1. Ag6V2O7 (space group R-3): r²SCAN average volume per atom 15.4 Å3/atom
2. Ta4BTe (space group Cmcm): GGA-PBE average volume per atom 18.0 Å3/atom
3. iodine (I) (space group Im3̄m): GGA-PBE average volume per atom 45.5 Å3/atom; vs experiment: I (Cmce): volume 42.63 Å³/atom (diffraction)
4. B3 O6 Sb1 (space group C2): r²SCAN+rVV10 average volume per atom 10.7 Å3/atom
5. Ba2 Br3 Se1 (space group P1̄): rev-vdW-DF2 average volume per atom 34.5 Å3/atom
6. Cs3Ru2Cl9 (space group P63/mmc): r²SCAN+rVV10 average volume per atom 27.6 Å3/atom; vs experiment: volume 28.31 Å³/atom (diffraction)
7. t-platinum dibismuthide: r²SCAN average volume per atom 26.8 Å3/atom; vs experiment: PtBi2 (Pa-3): volume 25.08 Å³/atom (diffraction)
8. Fe1 Mn1 Ti1 (space group Cmcm): r²SCAN average volume per atom 13.4 Å3/atom